First-principles data

| Formula | Symmetry | Case | Theory | Volume [Å³/atom] | observed |
|---|---|---|---|---|---|
| BaMg2Sb2 | P-3m1 | at 3 GPa | AM05 | 29.8 | BaMg2Sb2 (P-3m1) at ambient pressure: volume 31.92 Å³/atom (diffraction) |